Simulation summary

Compound  Space group  Case  expt.  Functional  Remark  Result
Ni3Co  I4/mmm  -  -  LDA  -  softest optical mode frequency at q = 0 (negative if unstable) 224.8 1/cm
BaSn2O5  C2/m  -  -  PET-OMat-S (machine-learned potential)  -  G_Hill 41.80 GPa; VRH Young's modulus 107.8 GPa; polycrystalline Poisson's ratio ν (Hill average) 0.289; vL (polycrystal) 4.824 km/s; polycrystalline shear wave velocity 2.627 km/s; θD from the mean sound velocity 349.3 K
CePdAs2  P4/nmm  -  -  PET-OMat-S (machine-learned potential)  without LO-TO splitting  maximum zone-center phonon frequency (no LO-TO splitting) 191 1/cm
Mo3NbS7Se  P3m1  -  -  r2SCAN+D3(BJ)  -  mean density of states in a window of roughly ±0.4 eV centred on EF 0.202 states/eV per atom; G_Hill 36.17 GPa; VRH Young's modulus 89.72 GPa; elastic constant C11 213.7 GPa; elastic constant C12 61.49 GPa; elastic constant C13 9.89 GPa
Ga2AlN3  Cmc21  uniaxially strained by -4.5% along [001]  -  PET-OMAD-S (machine-learned potential)  -  total energy per atom referenced to zero strain 22.91 meV atom⁻¹; uniaxial normal stress (compression negative) -14.13 GPa
FeSc3N  Pm-3m  -  -  LDA  -  mean density of states in a window of roughly ±0.2 eV centred on EF 1.211 states/eV per atom; spin polarisation in the vicinity of the Fermi level -25.95 %; highest spin moment of any atom 2.282 μ_B
Zn3Au8  C2/m  -  -  r2SCAN+SOC  doubtful: it includes the strain energy of another functional's geometry  formation energy per atom -0.1 eV/atom
perovskite-type Mn4C  Pm-3m  -  -  r²SCAN  doubtful  formation energy per atom 0.1 eV/atom
In6C3N2  R-3m  -  -  optB86b-vdW  doubtful: it includes the strain energy of another functional's geometry  formation energy per atom 0.6 eV/atom
NiCo5MoTa  P4/mmm  -  -  PET-OMat-S (machine-learned potential)  without LO-TO splitting  maximum zone-center phonon frequency (no LO-TO splitting) 250 1/cm
Sc2S2Te  Immm  under biaxial strain of +1.5% in the (001) plane  -  PET-MAD-S 1.6 (machine-learned potential)  -  mean atomic volume 26 Å3/atom
copper(I) cyanide (CuCN)  P6mm  under biaxial strain of +2.4% in the (11-20) plane  -  SCAN+rVV10  -  mean atomic volume 15 Å3/atom
PtRbO6I  P312  -  -  MACE-MPA-0 (machine-learned potential)  -  formation energy per atom -0.9 eV/atom
NiCoSi  P63/mmc  -  -  r²SCAN  -  mass per unit volume 7.678 g/cm^3; average nearest-neighbor distance 2.300 Å; lattice constant a 3.864 Å; lattice constant c 4.875 Å; mean distance d_avg of the 14 nearest atoms from the Ni site 2.527 Å
Cu3Pd2Ni2Ti  P4mm  -  -  r²SCAN  -  calculated Eg 0.0 eV
TiTaV2O6  R3  -  -  MACE-MPA-0 (machine-learned potential)  -  softest optical mode frequency at q = 0 (negative if unstable) 132.1 1/cm
AlIn3NAs3  P3m1  under biaxial strain of -1.2% in the (0001) plane  -  r2SCAN+SOC  -  mean atomic volume 23 Å3/atom
PbMg5Se4Te2  P3m1  -  -  rSCAN  -  calculated lowest direct band-gap energy E_dir 1.906 eV
B7As3Sb4  R3  -  -  HSE  -  orientationally averaged effective hole mass (harmonic average) 0.226 mₑ
Zn4AuAgNi6  I4/mmm  -  -  GGA-PBEsol  without LO-TO splitting  maximum zone-center phonon frequency (no LO-TO splitting) 267 1/cm
AuNiAg2  P4/mmm  at 3 gigapascals  -  HISS+SOC  -  average vF 8.610 10⁵ m/s
α-uranium disilicide  -  -  -  r²SCAN  without LO-TO splitting  maximum zone-center phonon frequency (no LO-TO splitting) 501 1/cm
MnScCsBr6  P312  -  -  HSE  -  mean atomic volume 38 Å3/atom
PdCu4  P42/m  -  volume = 12.44 Å³/atom (diffraction)  r²SCAN  -  mean atomic volume 12 Å3/atom